{"compound": "FeRbS2", "space_group": "C2/c", "method": "GGA-PBEsol", "volume per atom [Å^3/atom]": 24.1}
{"compound": "Na2ZnHgH6", "space_group": "Fm-3m", "method": "WC", "volume per atom [Å^3/atom]": 10.9}
{"compound": "Si2GeSn", "space_group": "R3m", "method": "SevenNet-l3i5 (machine-learned potential)", "volume per atom [Å^3/atom]": 24.8}
{"compound": "SnSiC2", "space_group": "P-4m2", "method": "GGA-PBE", "volume per atom [Å^3/atom]": 13.2}
{"compound": "Cd2MgSeTe2", "space_group": "Cm", "method": "GGA-PBEsol", "volume per atom [Å^3/atom]": 31.7}
{"compound": "GaIn2PAs2", "space_group": "P3m1", "method": "MACE-MPA-0 (machine-learned potential)", "volume per atom [Å^3/atom]": 26.7}
{"compound": "SiGeCOS", "space_group": "Cc", "method": "GGA-PBE", "volume per atom [Å^3/atom]": 17.3}
{"compound": "WNbS2Te2", "space_group": "Cm", "method": "rev-vdW-DF2", "volume per atom [Å^3/atom]": 21.8}
{"compound": "AlScB10N12", "space_group": "Imm2", "method": "PBE+D3(BJ)", "volume per atom [Å^3/atom]": 9.5}
{"compound": "GaLuB4", "space_group": "Cmmm", "method": "SevenNet-l3i5 (machine-learned potential)", "volume per atom [Å^3/atom]": 10.1}
{"compound": "BiSn5Na2", "space_group": "I4/mmm", "method": "r²SCAN", "volume per atom [Å^3/atom]": 26.8}
{"compound": "cadmium sulfide (CdS)", "space_group": "P63/mmc", "method": "r²SCAN", "volume per atom [Å^3/atom]": 20.7, "lab value": "CdS (F-43m): volume 24.81 Å³/atom (diffraction)"}
{"compound": "GST124 (GeSb2Te4)", "space_group": "R3m", "method": "LDA", "volume per atom [Å^3/atom]": 29.9}
{"compound": "tetragonal barium metaplumbate", "space_group": "I4/mcm", "method": "GGA-PBEsol", "volume per atom [Å^3/atom]": 15.6, "lab value": "BaPbO3 (C2/m): volume 15.47 Å³/atom (diffraction)"}
{"compound": "cadmium diarsenide (CdAs2)", "space_group": "I4122", "method": "GGA-PBEsol", "volume per atom [Å^3/atom]": 24.6}
{"compound": "In2Al2AsSb3", "space_group": "Amm2", "method": "r²SCAN", "volume per atom [Å^3/atom]": 30.4}
{"compound": "fluorite-type SrCl2", "space_group": "Fm-3m", "method": "PBE+D4", "volume per atom [Å^3/atom]": 28.2, "lab value": "volume 28.23 Å³/atom (diffraction)"}
{"compound": "PdPtGeSi", "space_group": "Pmc21", "method": "PET-OMAD-S (machine-learned potential)", "volume per atom [Å^3/atom]": 15.3}
{"compound": "diamond-cubic germanium", "space_group": "Fd-3m", "method": "Tersoff (force field)", "volume per atom [Å^3/atom]": 22.6, "lab value": "volume 22.64 Å³/atom (298 K, diffraction)"}
{"compound": "MoTiN2", "space_group": "P-3m1", "method": "LDA", "volume per atom [Å^3/atom]": 9.4}
{"compound": "La2B3C", "space_group": "Amm2", "method": "SevenNet-0 (machine-learned potential)", "volume per atom [Å^3/atom]": 18.0}
{"compound": "ZnHgSSe", "space_group": "P3m1", "method": "MACE-MPA-0 (machine-learned potential)", "volume per atom [Å^3/atom]": 25.3}
{"compound": "Mn3Co3Fe2", "space_group": "Pmmm", "method": "PET-OMat-S (machine-learned potential)", "volume per atom [Å^3/atom]": 10.9}
{"compound": "palladium diselenide (PdSe2)", "space_group": "Pa-3", "method": "GGA-PBEsol", "volume per atom [Å^3/atom]": 19.4, "lab value": "PdSe2 (Pbca): volume 21.20 Å³/atom (diffraction)"}
{"compound": "Li2HCl", "space_group": "R-3m", "method": "MACE-MPA-0 (machine-learned potential)", "volume per atom [Å^3/atom]": 13.3}
{"compound": "InAlO3", "space_group": "R32", "method": "MACE-MPA-0 (machine-learned potential)", "volume per atom [Å^3/atom]": 10.8}
{"compound": "C49 TiSi2", "space_group": "Cmcm", "method": "MACE-MPA-0 (machine-learned potential)", "volume per atom [Å^3/atom]": 14.3, "lab value": "TiSi2 (Fddd): volume 14.14 Å³/atom (diffraction)"}
{"compound": "RhCo", "space_group": "R-3m", "method": "GGA-PBE", "volume per atom [Å^3/atom]": 12.9}
{"compound": "In2PSb", "space_group": "P3m1", "method": "PET-OMat-S+D3(BJ) (machine-learned potential)", "volume per atom [Å^3/atom]": 30.2}
{"compound": "ZnCdGeO4", "space_group": "Imma", "method": "MACE-MPA-0 (machine-learned potential)", "volume per atom [Å^3/atom]": 12.1}
{"compound": "hexagonal iron germanide", "method": "PET-OMat-S (machine-learned potential)", "volume per atom [Å^3/atom]": 14.4, "lab value": "FeGe (P213): volume 12.89 Å³/atom (diffraction)"}
{"compound": "PbSn2Si", "space_group": "P21/m", "method": "GGA-PBEsol", "volume per atom [Å^3/atom]": 32.2}